Compound & Space group & Case & expt. & Functional & Remark & Result \\
\hline
Zr₃HfSi₈ & No. 38 & - & - & PBEsol & doubtful: it includes the strain energy of another functional's geometry & E_form -0.7 eV/atom \\
PbMg₄P₂As₂ & No. 123 & - & - & r2SCAN & - & near-Fermi-level density of states (DOS, window half-width ≈ 0.2 eV) 0.628 states/eV per atom \\
H₂HgGeO₄ & No. 26 & - & - & MACE-MPA-0 (machine-learned potential) & - & cell volume per atom 10 Å³ per atom \\
β-MoGe₂ & - & +1% isotropic strain within the (001) plane & - & LDA & - & near-Fermi-level density of states (DOS, window half-width ≈ 0.2 eV) 0.267 states/eV per atom; mean magnitude of the group velocity on the Fermi surface 3.810 10⁵ m/s \\
magnesiochromite (Cr₂MgO₄) & - & at the lattice parameters of MgTi₂O₄ & Cr2MgO4 (Fd-3m): band gap = 3.1 eV (nanostructure) & HSE06 & - & calculated VBM–CBM gap 4.3 eV \\
Si₂GeO₆ & No. 21 & +1.6% [100] uniaxial strain, lateral dimensions fixed & - & HSE06@PBE & - & calculated VBM–CBM gap 6.3 eV \\
CuMn₂Ba₂O₅ & No. 65 & - & - & PBE+U & - & cell volume per atom 17 Å³ per atom \\
Cd3ZnTe4 & Cm & +3% biaxial strain in the (001) plane, other dimensions held & - & r2SCAN & - & nearest-neighbor distance averaged over all atoms 2.798 Å; shortest Cd–neighbor distance in the first coordination shell 2.841 Å; distance from cadmium to the furthest atom in its first coordination sphere 2.912 Å \\
ZnMg₃Te₄ & No. 65 & +3% [001] uniaxial strain, lateral dimensions fixed & - & PBEsol & doubtful: the gap is so narrow that the bands may be inverted & electron effective mass 0.48 m_0 \\
NaAs & No. 19 & external pressure of 3 GPa & - & PBE0@PBE & doubtful: the cell may not be fully relaxed & calculated VBM–CBM gap 1.8 eV \\
VCoS₂Br₂ & - & two-dimensional (2D) nanosheet, strained +2.25% along both in-plane axes & - & HSEsol & doubtful: the run may have ended in a false, metastable or unconverged electronic or spin state & largest local magnetic moment (spin contribution) 1.852 μB \\
Cd₃SSeTe & No. 156 & +1.5% isotropic strain within the (0001) plane & - & PBEsol & - & energy relative to the unstrained structure 2.887 meV/atom; average in-plane normal stress (+ tensile, − compressive) 1.185 GPa \\
Bi₂NdLa & No. 166 & +1.5% isotropic strain within the (0001) plane & - & PBE & - & cell volume per atom 37 Å³ per atom \\
Ge2Ga2Te5 & P-3m1 & - & - & LDA & doubtful: it includes the strain energy of another functional's geometry & E_form -0.1 eV/atom \\
WReO6 & Pmma & - & - & PBEsol & - & unit-cell parameter a 5.333 Å; length of lattice vector b 3.773 Å; lattice constant c 10.67 Å; calculated density 7.208 g/cc; nearest-neighbor distance averaged over all atoms 1.877 Å; shortest W–neighbor distance in the first coordination shell 1.887 Å \\
SiGe & No. 156 & - & - & GW (G0W0@PBE) & - & calculated direct band gap 1.153 eV \\
Ge₂ZrSiO₆ & No. 25 & at the lattice parameters of Ge₂ZrTiO₆ & - & PBEsol & - & calculated VBM–CBM gap 1.6 eV \\
NiMg₃O₄ & No. 221 & - & - & LDA & not the ground state & calculated VBM–CBM gap 0.0 eV \\
HfSiGe₂O₈ & No. 2 & - & - & MACE-MPA-0 (machine-learned potential) & - & bulk modulus B 217 GPa \\
AlGaZnSe₄ & No. 82 & - & - & r2SCAN & - & static dielectric constant ε_0 9 \\
Mn₅SiC₂ & No. 140 & - & - & PBE & - & magnetic moment 0.3 μB/atom \\
GeSi2N4 & R3m & +2.4% uniaxial strain along [1-100], other dimensions held & - & PBE & doubtful & energy relative to the unstrained structure 8.690 meV/atom \\
YSc3Al4N8 & R-3m & - & - & PET-MAD-S 1.6+D3(BJ) (machine-learned potential) & - & cell volume per atom 10 Å³ per atom \\
Na4LiF5 & I4/mmm & - & - & PBE & doubtful & orientationally averaged effective hole mass (harmonic average) 4.105 m_0 \\